DFT results

MnPd2Ga (space group I4/mmm) / r2SCAN meta-GGA / cell volume per atom: 14.5 Å3/atom
Pb5SnS4Se2 (space group P-3m1) / PET-OMat-S (machine-learned potential) / cell volume per atom: 27.6 Å3/atom
Ag3Cu2 (space group P-3m1) / EAM (force field) / cell volume per atom: 16.8 Å3/atom
Cu2HgGeS3Se (space group Cm) / DFT (PBEsol) / cell volume per atom: 20.2 Å3/atom
NiZrGeAs (space group P4/nmm) / MACE-MPA-0 (machine-learned potential) / cell volume per atom: 16.3 Å3/atom
V5Te4 (space group I4/m) / MACE-MPA-0 (machine-learned potential) / cell volume per atom: 20.8 Å3/atom
PbBi2Se4 (space group C2/m) / r²SCAN+rVV10 / cell volume per atom: 29.1 Å3/atom
NbIrCo (space group P63/mmc) / SevenNet-0 (machine-learned potential) / cell volume per atom: 14.2 Å3/atom
Pb4S7O (space group R3) / DFT (PBEsol) / cell volume per atom: 24.7 Å3/atom
Pd2Ni2SnGe (space group P-1) / r2SCAN meta-GGA / cell volume per atom: 14.7 Å3/atom
CsBiSSe (space group R3m) / r2SCAN meta-GGA / cell volume per atom: 32.5 Å3/atom
Y5PdIn4 (space group P4/mmm) / PET-OMAD-S (machine-learned potential) / cell volume per atom: 24.5 Å3/atom
B20 OsSi / r2SCAN meta-GGA / cell volume per atom: 13.5 Å3/atom [observed: volume 13.22 Å³/atom (diffraction)]
Ta4ReWMn2 (space group Pmm2) / r2SCAN meta-GGA / cell volume per atom: 15.4 Å3/atom
YRh2B2C (space group Fmmm) / r2SCAN meta-GGA / cell volume per atom: 12.2 Å3/atom
Si3Ge5 (space group Cm) / Tersoff (force field) / cell volume per atom: 21.6 Å3/atom
Sc8AsP3Sb4 (space group I4/mmm) / r²SCAN+SOC / cell volume per atom: 22.4 Å3/atom
Cs2BeO2 (space group C2/m) / MACE-MPA-0 (machine-learned potential) / cell volume per atom: 24.5 Å3/atom
TaTi2Fe (space group Ama2) / HISS / cell volume per atom: 15.2 Å3/atom
Ba2Pb6Se5S3 (space group I4/mmm) / SevenNet-0 (machine-learned potential) / cell volume per atom: 30.8 Å3/atom
Mn2Hf2ZrS8 (space group C2) / DFT (PBEsol) / cell volume per atom: 20.2 Å3/atom
Al2Ga3NP4 (space group C2) / DFT (PBEsol) / cell volume per atom: 17.9 Å3/atom
Mn2Ni3 (space group C2/m) / MACE-MPA-0 (machine-learned potential) / cell volume per atom: 11.1 Å3/atom
Hf3RhCu2 (space group P4/mmm) / PET-OMAD-S (machine-learned potential) / cell volume per atom: 16.5 Å3/atom
Y5SnSe4 (space group I4/m) / DFT (PBEsol) / cell volume per atom: 24.3 Å3/atom
Rb3LuF6 (space group C2/m) / PET-MAD-S 1.6 (machine-learned potential) / cell volume per atom: 20.2 Å3/atom
IrPt2S6 (space group C2/m) / rev-vdW-DF2 / cell volume per atom: 19.3 Å3/atom
Mg4IrPtSi2 (space group P-6m2) / PET-OMat-S (machine-learned potential) / cell volume per atom: 17.1 Å3/atom
Ni5In3Sn2 (space group Cmcm) / DFT (PBEsol) / cell volume per atom: 15.7 Å3/atom
L12 VCo3 / SevenNet-l3i5 (machine-learned potential) / cell volume per atom: 10.9 Å3/atom [observed: VCo3 (P6/mmm): volume 11.21 Å³/atom (diffraction)]
Y2RhAl4Ge2 (space group I4/mmm) / SevenNet-0 (machine-learned potential) / cell volume per atom: 19.4 Å3/atom
CoCuC8N12 (space group Cmmm) / rev-vdW-DF2 (remark: not the ground state) / cell volume per atom: 14.7 Å3/atom